Relaxed structures from a DFT study of Co on Zr's site in PbZrO3 (Pbam)

They can include metastable forms and reference structures, such as a clean host or a free molecule. Learned potentials proposed many of the starting structures, and made any amorphous part.

A periodic cell (CoO48Pb16Zr15, charge -4, net moment 1 μB), relaxed in HSE06:
80
Lattice="-5.9157 0 8.2202 5.9157 0 8.2202 0 11.8259 0" pbc="T T T"
O 0.146 2.728 1.946
O -0.314 9.14 1.892
O 0.316 6.501 2.182
Co 0.297 4.63 2.298
O 0.019 0.002 2.402
Pb 1.146 1.733 3.948
Pb 1.777 7.38 3.942
Pb -1.695 4.352 3.954
O -1.271 1.791 4.133
O 1.514 4.132 4.124
O -1.649 7.69 4.115
O 1.319 9.977 4.106
Pb -1.087 10.37 4.056
O -3.007 5.945 5.921
O 2.93 5.923 5.86
O 0.039 11.8 5.885
O 0.001 5.918 6.029
O 3.097 11.702 6.006
O -2.907 11.78 6.013
Zr 1.573 10.393 6.138
Zr -1.52 1.459 6.172
Zr 4.367 1.528 6.191
O 2.949 2.901 6.234
Zr 1.447 4.473 6.193
Zr -1.42 7.343 6.202
O -3.111 8.75 6.206
Zr -4.318 10.347 6.198
O 0.117 2.861 6.446
O -0.13 8.958 6.376
O -2.878 2.939 6.452
O 2.816 8.749 6.45
Pb 1.184 1.645 8.148
Pb -1.118 10.223 8.118
O -1.151 1.08 8.211
O 4.589 1.198 8.232
O -4.251 4.512 8.161
O 1.772 4.671 8.238
O 4.186 7.026 8.24
O -1.654 7.284 8.223
Pb 1.783 7.455 8.15
Pb 4.757 10.312 8.181
O -4.699 10.535 8.218
O 1.227 10.62 8.209
Pb -4.53 2.016 8.382
Pb -1.97 4.364 8.4
Pb 4.352 4.454 8.503
Pb -4.188 7.032 8.59
O 0.167 2.84 9.954
O -2.699 2.916 10.043
O 2.763 8.735 9.98
O -0.171 9.071 10.02
O 3.132 3.062 10.194
O -3.211 8.686 10.193
Zr -1.444 1.335 10.274
Zr 4.363 1.403 10.252
Zr 1.391 4.456 10.279
O 0.048 5.966 10.336
Zr -1.335 7.416 10.283
Zr 4.413 7.428 10.306
Zr -4.371 10.371 10.255
Zr 1.534 10.357 10.288
O -2.846 5.971 10.367
O -2.909 11.757 10.378
O 3.041 11.713 10.479
O 0.134 0.037 10.639
O 2.96 5.896 10.604
Pb -2.174 4.337 11.934
O -1.269 1.746 12.315
O 1.4 4.1 12.302
O -1.555 7.672 12.331
O 1.333 9.981 12.331
Pb 1.119 1.489 12.448
Pb 1.834 7.426 12.541
Pb -1.102 10.321 12.542
O 0.041 11.806 14.017
Zr 1.411 4.458 14.311
O 0.045 5.959 14.325
Zr -1.448 7.303 14.36
O -0.243 9.031 14.515
O 0.142 2.814 14.594

A periodic cell (CoO48Pb16Zr15, charge -1), relaxed in HSE06 with forces of up to 0.15 eV/Å left:
80
Lattice="-5.9157 0 8.2202 5.9157 0 8.2202 0 11.8259 0" pbc="T T T"
O -0.119 8.916 1.777
O 0.279 2.898 1.95
O 0.107 5.858 2.108
Zr -1.353 7.28 2.06
O -0.034 11.807 2.342
Pb 1.157 1.788 3.843
O 1.574 4.276 4.004
Pb 1.71 7.088 3.996
O -1.306 1.782 4.098
Pb -1.818 4.432 4.114
O -1.575 7.602 4.096
O 1.284 10.049 4.112
Pb -1.075 10.409 4.118
O 2.886 5.966 5.842
O -2.982 5.908 5.854
O -3.016 0.063 5.99
O -0.031 5.868 6.018
O -0.13 11.689 5.952
O 2.965 0.013 6.073
Zr -1.536 1.478 6.148
Zr 1.57 10.378 6.137
Zr 4.356 1.479 6.18
O 3.155 3.128 6.249
Zr 1.417 4.451 6.165
Zr -1.412 7.364 6.202
O -3.086 8.774 6.19
Zr -4.343 10.363 6.194
O 0.209 2.799 6.329
O -2.769 3.102 6.342
O 2.841 8.808 6.477
O -0.112 8.912 6.453
Pb -1.1 10.31 8.112
O -1.226 1.27 8.229
O 4.723 1.36 8.228
Pb 1.143 1.602 8.22
O 1.76 4.633 8.203
O 4.179 7.048 8.215
O -1.787 7.078 8.22
Pb 1.827 7.525 8.211
Pb 4.78 10.182 8.229
O -4.685 10.596 8.21
O 1.201 10.658 8.228
Pb -4.709 1.79 8.316
Pb 4.156 4.389 8.309
O -4.242 4.556 8.311
Pb -1.874 4.377 8.361
Pb -4.205 7.199 8.536
O 2.834 8.771 10.042
O -0.131 8.948 10.009
O 0.144 2.851 10.05
O 3.137 3.089 10.103
O -3.121 8.73 10.089
O -2.876 3.128 10.208
Zr -1.528 1.43 10.298
Zr 4.335 1.448 10.268
Co -4.404 4.438 10.275
Zr 1.395 4.467 10.291
O -0.059 5.866 10.344
Zr -1.387 7.415 10.271
Zr -4.349 10.351 10.273
Zr 1.554 10.361 10.273
O -2.997 0.041 10.402
O 2.931 0.031 10.395
O -3.108 5.884 10.42
O 2.994 5.866 10.547
O -0.055 11.809 10.593
Pb -1.916 4.319 12.233
O -1.322 1.828 12.33
O 1.601 4.139 12.339
O -1.626 7.604 12.301
O 1.288 10.029 12.312
Pb 1.913 7.491 12.44
Pb -1.086 10.358 12.415
Pb 1.136 1.515 12.466
O -0.038 11.808 14.002
O -0.011 5.903 14.313
Zr -1.437 7.351 14.347
Zr 1.415 4.472 14.397
O 0.229 2.788 14.526
O -0.196 9.001 14.552

A periodic cell (CoO48Pb16Zr15, charge -1, net moment 2 μB), relaxed in HSE06:
80
Lattice="-5.9157 0 8.2202 5.9157 0 8.2202 0 11.8259 0" pbc="T T T"
O -0.167 8.983 1.785
O 0.301 2.913 1.959
Co 1.435 4.453 2.077
O -0.001 5.973 2.106
Zr -1.419 7.358 2.057
O -0.002 0.021 2.36
Pb 1.148 1.736 3.895
O 1.58 4.212 4.002
Pb 1.737 7.19 4.014
O -1.295 1.797 4.102
Pb -1.801 4.488 4.071
O -1.631 7.658 4.11
O 1.289 10.031 4.108
Pb -1.08 10.411 4.1
O -2.986 5.9 5.838
O 2.866 5.973 5.856
O -0.105 11.7 5.915
O -2.994 0.049 6.009
O -0.048 5.864 5.995
O 2.968 0.019 6.072
Zr -1.526 1.479 6.149
Zr 1.568 10.387 6.131
Zr 4.37 1.487 6.179
O 3.158 3.125 6.249
Zr 1.418 4.468 6.154
Zr -1.434 7.366 6.209
O -3.094 8.764 6.243
Zr -4.332 10.354 6.195
O 0.217 2.8 6.332
O -2.78 3.079 6.392
O -0.117 8.911 6.448
O 2.829 8.805 6.451
Pb -1.114 10.302 8.114
O -1.165 1.212 8.218
O 4.74 1.344 8.235
Pb 1.189 1.606 8.189
O 1.756 4.646 8.201
O -1.802 7.08 8.23
O 4.136 7.052 8.2
Pb 1.796 7.533 8.174
Pb 4.783 10.228 8.194
O -4.688 10.614 8.213
O 1.192 10.665 8.222
Pb -4.7 1.772 8.301
Pb 4.155 4.43 8.268
O -4.236 4.562 8.324
Pb -1.862 4.346 8.359
Pb -4.236 7.183 8.543
O 2.802 8.783 10.002
O -0.145 8.94 10.021
O 0.228 2.792 10.051
O 3.182 3.13 10.112
O -3.162 8.696 10.112
O -2.696 3.049 10.169
Zr -1.489 1.395 10.283
Zr 4.346 1.466 10.27
Zr 1.397 4.462 10.289
O -0.108 5.822 10.35
Zr -1.393 7.41 10.262
Zr -4.354 10.359 10.266
Zr 1.554 10.374 10.273
O 2.953 0.035 10.389
O -3.166 5.875 10.437
O -2.953 11.817 10.399
O 2.938 5.904 10.595
O -0.007 11.776 10.649
Pb -1.909 4.295 12.175
O -1.283 1.81 12.338
O 1.59 4.124 12.344
O -1.664 7.587 12.297
O 1.323 10.014 12.321
Pb 1.151 1.507 12.447
Pb 1.875 7.474 12.448
Pb -1.08 10.356 12.411
O -0.029 11.795 14.014
O -0.018 5.886 14.339
Zr -1.438 7.343 14.347
Zr 1.423 4.461 14.39
O 0.235 2.781 14.55
O -0.192 8.985 14.554

A periodic cell (CoO48Pb16Zr15, charge -1, net moment 4 μB), relaxed in HSE06 with forces of up to 0.15 eV/Å left:
80
Lattice="-5.9157 0 8.2202 5.9157 0 8.2202 0 11.8259 0" pbc="T T T"
O -0.151 8.963 1.788
O 0.309 2.905 1.944
Co 1.398 4.453 2.058
O 0.027 5.934 2.126
Zr -1.405 7.344 2.06
O -0.008 11.823 2.361
Pb 1.149 1.733 3.942
Pb 1.777 7.225 4.026
O -1.277 1.792 4.098
O 1.594 4.183 4.093
Pb -1.817 4.466 4.065
O -1.614 7.663 4.105
O 1.293 10.027 4.109
Pb -1.079 10.397 4.118
O -2.979 5.905 5.807
O 2.866 5.984 5.877
O -0.095 11.708 5.913
O -2.993 0.043 6.011
O -0.05 5.872 6.03
O 2.969 0.021 6.066
Zr 1.566 10.389 6.137
Zr -1.525 1.477 6.15
Zr 4.375 1.487 6.181
Zr 1.403 4.47 6.167
Zr -1.43 7.362 6.202
O -3.111 8.755 6.23
Zr -4.342 10.359 6.191
O 3.167 3.116 6.308
O 0.217 2.787 6.36
O -2.775 3.068 6.363
O -0.13 8.922 6.435
O 2.824 8.807 6.455
Pb -1.115 10.294 8.123
O -1.19 1.215 8.224
O 4.758 1.33 8.236
Pb 1.173 1.611 8.209
O -4.214 4.612 8.227
O 1.779 4.638 8.226
O -1.808 7.088 8.228
O 4.154 7.069 8.21
Pb 1.806 7.524 8.178
Pb 4.781 10.211 8.21
O -4.693 10.624 8.212
O 1.192 10.649 8.224
Pb -4.695 1.734 8.256
Pb -1.886 4.348 8.328
Pb 4.14 4.41 8.267
Pb -4.216 7.209 8.506
O 2.806 8.772 10.024
O -0.148 8.95 10.022
O 0.205 2.805 10.056
O 3.188 3.107 10.107
O -3.152 8.711 10.105
O -2.751 3.077 10.169
Zr -1.509 1.416 10.281
Zr 4.346 1.44 10.273
Zr 1.393 4.465 10.286
Zr -1.393 7.402 10.268
Zr -4.351 10.36 10.269
Zr 1.546 10.367 10.274
O -2.968 0.01 10.406
O 2.943 0.026 10.393
O -0.084 5.844 10.358
O -3.126 5.89 10.447
O 2.964 5.888 10.584
O -0.026 11.785 10.636
Pb -1.941 4.286 12.207
O -1.31 1.823 12.335
O 1.62 4.102 12.318
O -1.669 7.609 12.304
O 1.313 10.018 12.32
Pb 1.137 1.522 12.425
Pb 1.881 7.489 12.434
Pb -1.085 10.363 12.402
O -0.029 11.798 14.01
O -0.016 5.902 14.287
Zr 1.418 4.475 14.37
Zr -1.435 7.346 14.354
O 0.244 2.776 14.537
O -0.198 8.995 14.557

A periodic cell (CoO48Pb16Zr15, charge +1, net moment 4 μB), relaxed in HSE06:
80
Lattice="-5.9157 0 8.2202 5.9157 0 8.2202 0 11.8259 0" pbc="T T T"
O 0.411 3.335 1.787
O -0.241 9.073 1.832
Zr -1.401 7.388 2.045
Co 1.486 4.586 2.084
O 0.098 0.207 2.31
O 0.029 6.022 2.287
Pb -1.624 4.45 3.814
O 1.588 4.215 4.041
O -1.311 1.841 4.098
Pb 1.732 7.231 4.077
O -1.688 7.764 4.13
O 1.299 10.069 4.092
Pb 1.113 1.478 4.163
Pb -1.128 10.227 4.264
O 0.038 0.059 5.829
O -2.922 5.879 5.824
O 2.927 5.934 5.893
O 0.053 5.963 6.005
Zr 1.431 4.446 6.137
O -2.882 11.727 6.074
O 2.992 11.814 6.056
Zr -1.566 1.474 6.155
Zr 4.396 1.476 6.178
Zr -1.416 7.295 6.166
Zr -4.398 10.36 6.192
Zr 1.56 10.373 6.161
O 3.126 3.076 6.265
O -0.298 9.068 6.281
O 0.148 2.839 6.36
O 2.771 8.767 6.427
O -3.274 8.612 6.492
O -2.879 3 6.567
O -1.164 1.151 8.218
Pb 1.159 1.565 8.157
Pb 4.189 4.334 8.185
O 1.774 4.604 8.21
O -1.764 7.055 8.231
O 4.18 7.103 8.213
Pb 1.836 7.451 8.18
Pb 4.698 10.189 8.166
Pb -1.211 10.3 8.187
O 1.132 10.607 8.214
O -4.765 10.685 8.213
O 4.71 1.382 8.268
Pb -4.725 1.602 8.252
Pb -1.794 4.311 8.298
O -4.14 4.979 8.31
Pb -4.032 7.301 8.269
O -3.251 8.632 9.964
O 2.76 8.743 10.001
O 0.267 2.743 10.091
O -2.69 3.077 10.091
O -0.208 8.948 10.079
O 3.281 3.152 10.152
Zr 4.282 1.345 10.3
Zr -1.54 1.391 10.268
Zr 1.425 4.444 10.265
Zr -1.384 7.361 10.296
Zr 1.496 10.3 10.284
Zr -4.426 10.376 10.26
O 2.888 -0.001 10.39
O -0.061 5.837 10.37
O -2.912 11.74 10.384
O -3.114 5.83 10.578
O 2.96 5.915 10.596
O -0.013 11.775 10.677
Pb -1.914 4.265 12.203
Pb 1.103 1.495 12.256
O -1.297 1.795 12.329
O 1.593 4.106 12.324
O -1.682 7.642 12.295
Pb 1.838 7.368 12.385
O 1.356 9.97 12.35
Pb -1.138 10.355 12.408
O 0.007 11.822 14.045
Zr 1.46 4.439 14.308
O 0.059 5.939 14.277
Zr -1.414 7.314 14.347
O 0.187 2.852 14.646
O -0.249 9.018 14.575

A periodic cell (CoO48Pb16Zr15, charge +3, net moment 4 μB), relaxed in HSE06 with forces of up to 0.14 eV/Å left:
80
Lattice="-5.9157 0 8.2202 5.9157 0 8.2202 0 11.8259 0" pbc="T T T"
O 0.35 2.917 1.683
O -0.073 8.884 1.674
Co 1.417 4.539 2.133
O -0.362 5.648 2.08
Zr -1.449 7.421 2.051
O 0.01 11.805 2.482
O 1.31 4.157 3.813
Pb -1.541 4.461 3.842
Pb 1.178 1.485 4.008
O -1.314 1.867 4.103
O -1.727 7.653 4.099
O 1.397 9.468 4.077
Pb -1.268 10.337 4.341
Pb 1.942 7.355 4.453
O 0.347 6.299 5.642
O 0.127 0.003 5.681
O 2.996 5.87 5.707
O -2.831 5.755 6.015
O -2.745 11.651 6.015
O 3.059 11.686 5.95
Zr 4.356 1.453 6.149
O 2.989 2.989 6.108
Zr -1.521 1.501 6.156
Zr 1.51 4.395 6.176
Zr -1.432 7.359 6.187
Zr 1.52 10.346 6.201
Zr -4.344 10.381 6.179
O 0.052 2.951 6.333
O 2.655 8.565 6.301
O -0.325 9.115 6.337
O -3.16 8.665 6.352
O -3.002 2.842 6.645
O -1.145 1.141 8.219
O 4.724 1.199 8.237
Pb 1.171 1.603 8.231
Pb -4.804 1.717 8.172
O 1.59 4.653 8.153
O -1.682 7.027 8.239
O 4.131 7.066 8.19
Pb -1.256 10.282 8.241
Pb 4.773 10.275 8.22
O 1.231 10.581 8.187
O -4.683 10.784 8.237
Pb -1.775 4.349 8.329
Pb -4.152 7.367 8.347
Pb 1.78 7.428 8.314
Pb 4.509 4.477 8.471
O -4.155 4.803 8.624
O -2.986 8.868 9.871
O 2.867 8.811 10.002
O 0.314 2.704 10.096
O -0.059 8.861 10.096
O -2.581 3.157 10.218
O 3.298 3.211 10.167
Zr -1.536 1.389 10.286
Zr 4.351 1.393 10.302
Zr 1.408 4.495 10.256
Zr -1.422 7.447 10.289
Zr -4.381 10.311 10.28
Zr 1.532 10.348 10.284
O 2.881 0.093 10.385
O -0.289 5.691 10.405
O -3 0.005 10.549
O 2.762 6.029 10.485
O -0.014 11.755 10.633
O -3.458 6.213 10.851
Pb -1.704 4.297 12.136
Pb 1.16 1.476 12.206
O -1.21 1.803 12.341
O 1.471 4.141 12.347
O -1.708 7.719 12.349
O 1.448 9.991 12.34
Pb 1.828 7.507 12.4
Pb -1.172 10.39 12.466
O 0.052 0.002 14.043
Zr 1.505 4.444 14.29
O 0.095 5.91 14.401
Zr -1.33 7.314 14.423
O -0.202 9.01 14.596
O 0.136 2.867 14.754

A periodic cell (CoO48Pb16Zr15, charge +3), relaxed in HSE06 with forces of up to 0.12 eV/Å left:
80
Lattice="-5.9157 0 8.2202 5.9157 0 8.2202 0 11.8259 0" pbc="T T T"
O -0.296 9.153 1.861
O 0.297 2.858 1.996
Zr -1.413 7.441 2.097
O 0.229 0.14 2.602
O 0.312 6.362 2.646
Pb 1.928 7.282 3.667
Pb 0.752 1.78 4.016
O 1.665 3.728 3.984
O -1.425 1.867 4.072
O -1.791 7.713 4.128
O 1.455 9.468 4.112
Pb -1.856 4.59 4.24
Pb -1.213 10.355 4.176
O 0.282 0.175 5.44
O 2.625 6.069 5.397
O -3.018 5.896 5.984
O -0.107 5.884 6.013
O -2.764 11.718 6.012
O 3.078 11.747 5.997
Zr 1.599 10.333 6.124
Zr 4.352 1.522 6.191
Zr -1.587 1.552 6.191
O 0.183 2.833 6.164
Zr 1.384 4.497 6.18
Zr -1.413 7.415 6.183
Zr -4.337 10.44 6.195
O 3.186 3.195 6.302
O -3.231 8.683 6.306
O -0.275 9.138 6.307
O -2.847 3.041 6.397
O 2.856 8.808 6.56
O 1.762 4.728 8.148
Pb 4.684 10.291 8.147
O 1.171 10.673 8.14
O -1.156 1.18 8.174
O 4.77 1.252 8.235
O 4.186 7.036 8.208
O -1.788 7.171 8.221
Pb -4.189 7.439 8.183
Pb 1.179 1.583 8.307
Pb -4.681 1.774 8.315
Pb 1.796 7.506 8.291
Pb -1.175 10.337 8.25
O -4.628 10.505 8.258
O -4.299 4.538 8.38
Pb -1.932 4.458 8.363
Pb 4.157 4.474 8.36
O 3.01 2.962 9.985
O 2.767 8.725 10.023
O -0.142 8.981 10.024
O 0.132 2.879 10.05
O -2.903 2.975 10.059
O -3.277 8.517 10.105
Zr 4.286 1.483 10.216
Zr -1.312 7.397 10.219
Zr -1.53 1.42 10.287
Co -4.274 4.21 10.335
Zr 1.429 4.467 10.303
O 0.038 5.934 10.328
Zr -4.384 10.346 10.287
Zr 1.545 10.392 10.265
O 3.09 11.729 10.295
O -2.851 11.685 10.439
O 0.047 0.024 10.51
O 3.166 5.75 10.453
O -2.962 5.658 10.603
O -1.763 7.707 12.247
O -1.301 1.726 12.325
Pb -1.801 4.373 12.332
O 1.437 10.048 12.311
O 1.596 4.185 12.358
Pb -1.146 10.493 12.41
Pb 1.122 1.656 12.46
Pb 1.766 7.63 12.505
O 0.045 11.809 14.071
O -0.198 5.831 14.29
Zr -1.476 7.438 14.342
O 0.21 2.785 14.497
Zr 1.334 4.514 14.463
O -0.183 8.946 14.48

A periodic cell (CoO48Pb16Zr15, charge +3, net moment 4 μB), relaxed in HSE06 with forces of up to 0.11 eV/Å left:
80
Lattice="-5.9157 0 8.2202 5.9157 0 8.2202 0 11.8259 0" pbc="T T T"
O 0.199 3.039 1.851
O -0.353 9.277 1.925
Zr -1.454 7.483 2.082
O 0.337 0.271 2.602
O 0.24 6.53 2.756
Pb 1.917 7.316 3.733
Pb 0.828 1.673 4.138
O -1.332 1.902 4.1
O 1.637 3.568 4.127
Pb -1.812 4.597 4.147
O -1.831 7.846 4.141
O 1.448 9.508 4.116
Pb -1.256 10.245 4.132
O 2.618 6.045 5.427
O 0.254 0.176 5.548
O -3.008 5.907 5.869
O 3.029 11.779 5.943
O -0.122 5.868 6.005
Zr 1.58 10.319 6.132
O -2.817 11.728 6.061
Zr -1.586 1.504 6.204
Zr 4.362 1.496 6.183
Zr 1.362 4.478 6.211
Zr -1.438 7.399 6.182
Zr -4.359 10.409 6.193
O -0.268 9.106 6.315
O 0.157 2.83 6.378
O -2.84 3.009 6.423
O 3.218 3.193 6.366
O -3.238 8.675 6.363
O 2.836 8.793 6.534
O -1.13 1.074 8.183
O 4.768 1.204 8.239
Pb 1.196 1.6 8.24
Pb -4.678 1.75 8.244
Pb -1.875 4.378 8.232
O -4.23 4.658 8.216
O 1.773 4.745 8.167
O -1.81 7.13 8.224
O 4.208 7.078 8.207
Pb -4.191 7.396 8.186
Pb -1.182 10.319 8.249
Pb 4.688 10.337 8.169
O 1.183 10.631 8.159
Pb 4.187 4.438 8.319
Pb 1.779 7.531 8.274
O -4.682 10.543 8.27
O -2.821 2.92 9.938
O 0.172 2.844 10.023
O 3.072 3.004 9.995
O 2.759 8.741 10.006
O -3.29 8.533 10.099
O -0.146 8.962 10.067
Zr 4.341 1.522 10.229
Co -4.302 4.219 10.213
Zr -1.325 7.392 10.219
Zr -1.504 1.405 10.269
Zr 1.42 4.468 10.284
Zr -4.362 10.345 10.284
Zr 1.573 10.426 10.272
O 3.139 11.744 10.335
O -0.009 5.899 10.365
O 3.144 5.81 10.502
O -2.793 11.632 10.457
O 0.077 11.819 10.592
O -3.103 5.661 10.669
O -1.81 7.702 12.244
O -1.3 1.76 12.321
O 1.615 4.129 12.313
O 1.506 10.043 12.32
Pb 1.128 1.619 12.428
Pb -1.825 4.357 12.358
Pb -1.16 10.485 12.366
Pb 1.748 7.623 12.483
O 0.028 11.802 14.067
O -0.209 5.819 14.226
Zr 1.343 4.519 14.38
Zr -1.47 7.439 14.353
O -0.172 8.927 14.446
O 0.219 2.779 14.514

A periodic cell (CoO48Pb16Zr15, net moment 3 μB), relaxed in HSE06 with forces of up to 0.15 eV/Å left:
80
Lattice="-5.9157 0 8.2202 5.9157 0 8.2202 0 11.8259 0" pbc="T T T"
O -0.216 9.046 1.832
O 0.394 3.237 1.861
Zr -1.405 7.355 2.052
O 0.064 6.03 2.204
O 0.085 0.168 2.328
O 1.599 4.254 4.034
Pb -1.764 4.416 3.951
Pb 1.715 7.207 3.98
Pb 1.112 1.502 4.146
O -1.304 1.849 4.091
O -1.632 7.722 4.115
O 1.283 10.05 4.107
Pb -1.102 10.228 4.225
O 0.019 0.031 5.808
O -2.963 5.909 5.836
O 2.902 5.952 5.92
O 0.004 5.93 6.034
O -2.936 11.807 6.048
O 2.96 0.022 6.059
Zr 1.412 4.47 6.134
Zr -1.55 1.475 6.152
Zr 4.385 1.475 6.186
Zr -1.438 7.339 6.196
Zr -4.357 10.343 6.186
Zr 1.564 10.364 6.158
O 0.198 2.81 6.34
O 3.15 3.102 6.273
O -3.156 8.718 6.291
O -0.234 9.041 6.33
O -2.812 3.04 6.44
O 2.816 8.798 6.452
O -1.163 1.172 8.213
Pb 1.172 1.585 8.175
Pb 4.151 4.345 8.218
O 1.767 4.615 8.212
O -1.809 7.099 8.23
O 4.173 7.094 8.214
Pb 1.843 7.458 8.178
Pb 4.743 10.173 8.172
Pb -1.188 10.29 8.182
O -4.711 10.63 8.216
O 1.135 10.65 8.212
O 4.746 1.408 8.267
Pb -4.71 1.66 8.265
Pb -1.849 4.342 8.317
O -4.166 4.724 8.283
Pb -4.212 7.287 8.332
O 2.777 8.765 10.003
O -0.185 8.954 10.035
O 0.245 2.766 10.094
O -2.705 3.072 10.129
O 3.246 3.136 10.144
O -3.194 8.669 10.113
Zr -1.527 1.406 10.275
Zr 4.301 1.362 10.302
Co -4.429 4.504 10.277
Zr 1.399 4.456 10.277
O -0.083 5.837 10.346
Zr -1.402 7.399 10.268
Zr -4.375 10.349 10.271
Zr 1.517 10.326 10.275
O 2.91 0.007 10.39
O -2.922 11.773 10.4
O -3.139 5.799 10.481
O 2.952 5.912 10.589
O -0.025 11.778 10.66
Pb -1.928 4.272 12.21
Pb 1.106 1.521 12.342
O -1.303 1.802 12.34
O 1.623 4.115 12.334
O -1.66 7.579 12.294
O 1.315 10.002 12.326
Pb 1.856 7.41 12.427
Pb -1.103 10.369 12.401
O -0.022 11.806 14.044
O 0.027 5.913 14.299
Zr -1.434 7.317 14.334
Zr 1.442 4.45 14.375
O 0.231 2.796 14.585
O -0.209 8.989 14.579

A periodic cell (CoO48Pb16Zr15, net moment 5 μB), relaxed in HSE06 with forces of up to 0.13 eV/Å left:
80
Lattice="-5.9157 0 8.2202 5.9157 0 8.2202 0 11.8259 0" pbc="T T T"
O -0.171 8.974 1.808
O 0.25 3.048 1.855
Zr -1.473 7.41 2.05
Co 1.241 4.529 2.057
O 0.05 5.872 2.158
O 0.048 0.096 2.37
O 1.572 4.237 3.998
Pb -1.844 4.417 4.048
Pb 1.831 7.255 4.025
Pb 1.097 1.53 4.108
O -1.324 1.838 4.099
O -1.622 7.682 4.105
O 1.317 10.038 4.11
Pb -1.079 10.301 4.232
O 0.034 0.035 5.791
O 2.922 5.946 5.844
O -2.945 5.893 5.861
O 0.032 5.943 6.029
O -2.9 11.782 6.028
Zr 1.418 4.458 6.131
O 2.992 11.816 6.056
Zr -1.547 1.481 6.165
Zr 4.383 1.481 6.164
Zr -1.408 7.345 6.18
Zr -4.353 10.366 6.182
Zr 1.574 10.368 6.16
O 0.185 2.827 6.331
O 3.112 3.072 6.319
O -3.183 8.69 6.304
O -0.231 9.047 6.329
O -2.822 3.042 6.443
O 2.795 8.764 6.436
O -1.158 1.173 8.212
O 4.74 1.306 8.248
Pb 1.175 1.579 8.186
Pb 4.129 4.332 8.214
O 1.764 4.676 8.201
O 4.156 7.061 8.216
O -1.761 7.153 8.22
Pb 1.8 7.444 8.166
Pb 4.767 10.232 8.182
Pb -1.176 10.251 8.221
O -4.711 10.63 8.217
O 1.163 10.644 8.213
Pb -4.726 1.665 8.273
O -4.198 4.697 8.317
Pb -4.135 7.372 8.308
Pb -1.899 4.35 8.364
O 2.813 8.742 10.01
O -0.163 8.978 10.043
O 0.226 2.79 10.087
O -2.719 3.049 10.128
O 3.183 3.105 10.1
O -3.141 8.734 10.071
Zr -1.528 1.402 10.274
Zr 4.322 1.399 10.286
Zr 1.411 4.454 10.278
Zr -1.4 7.379 10.28
Zr 1.535 10.331 10.276
Zr -4.369 10.356 10.282
O 2.927 0.011 10.397
O -0.04 5.866 10.376
O -2.932 11.785 10.4
O -3.019 5.915 10.521
O 2.976 5.893 10.591
O 0.018 11.792 10.644
Pb -1.973 4.34 12.082
Pb 1.107 1.479 12.308
O -1.298 1.776 12.331
O 1.639 4.124 12.348
O -1.632 7.679 12.32
O 1.336 9.996 12.328
Pb -1.103 10.343 12.391
Pb 1.828 7.399 12.478
O 0.015 11.822 14.039
O 0.06 5.956 14.291
Zr 1.417 4.445 14.398
Zr -1.421 7.332 14.361
O 0.188 2.83 14.626
O -0.214 9.009 14.58

A periodic cell (CoO48Pb16Zr15, charge +2, net moment 5 μB), relaxed in HSE06 with forces of up to 0.11 eV/Å left:
80
Lattice="-5.9157 0 8.2202 5.9157 0 8.2202 0 11.8259 0" pbc="T T T"
O -0.187 9.019 1.806
O 0.381 3.269 1.927
Co 1.332 4.745 2.121
O 0.075 0.17 2.324
O -0.007 5.956 2.251
Pb -1.764 4.41 3.871
O 1.576 4.213 3.952
O -1.335 1.839 4.106
O -1.691 7.707 4.114
O 1.306 10.077 4.093
Pb 1.143 1.404 4.158
Pb 1.77 7.319 4.209
Pb -1.096 10.225 4.264
O 0.011 0.021 5.806
O -3.019 5.926 5.869
O 2.884 5.955 5.872
O 2.963 0.022 6.021
O 0.02 5.93 5.992
O -2.95 0.037 6.134
Zr 1.406 4.444 6.115
Zr -1.513 1.509 6.176
Zr 4.401 1.489 6.151
O 3.155 3.116 6.247
Zr -1.449 7.308 6.162
Zr -4.335 10.363 6.159
Zr 1.576 10.374 6.177
O 0.205 2.807 6.331
O -0.236 9.016 6.288
O -3.121 8.738 6.44
O 2.78 8.748 6.373
O -2.745 3.143 6.619
O -1.088 1.12 8.212
Pb -4.704 1.452 8.173
Pb 1.232 1.567 8.171
Pb 4.119 4.314 8.191
O 1.745 4.603 8.192
O -1.81 6.873 8.224
O 4.156 7.078 8.215
Pb -4.202 7.442 8.249
Pb 1.797 7.442 8.173
Pb 4.763 10.223 8.152
Pb -1.196 10.31 8.171
O 1.169 10.616 8.206
O -4.735 10.693 8.21
O 4.737 1.407 8.256
Pb -2.02 4.463 8.37
O -4.227 4.769 8.42
O -2.478 3.156 10.045
O 2.794 8.741 10.006
O -3.103 8.757 9.97
O -0.136 8.873 10.009
O 0.365 2.673 10.125
O 3.277 3.155 10.156
Zr 4.298 1.348 10.298
Zr -1.46 1.362 10.254
Zr 1.38 4.453 10.257
O -0.167 5.749 10.336
Zr -1.435 7.407 10.287
Zr 4.446 7.435 10.256
Zr 1.508 10.307 10.277
Zr -4.365 10.367 10.275
O -2.951 0.007 10.363
O 2.891 0.009 10.372
O -3.184 5.895 10.574
O 2.904 5.924 10.583
O -0.022 11.714 10.66
Pb -1.898 4.319 12.169
Pb 1.137 1.551 12.267
O -1.287 1.781 12.313
O 1.618 4.108 12.347
O -1.654 7.61 12.305
O 1.352 9.976 12.345
Pb 1.816 7.365 12.383
Pb -1.118 10.37 12.447
O -0.035 11.773 14.092
O -0.009 5.863 14.312
Zr 1.413 4.438 14.354
Zr -1.415 7.31 14.366
O 0.265 2.755 14.558
O -0.178 8.96 14.602
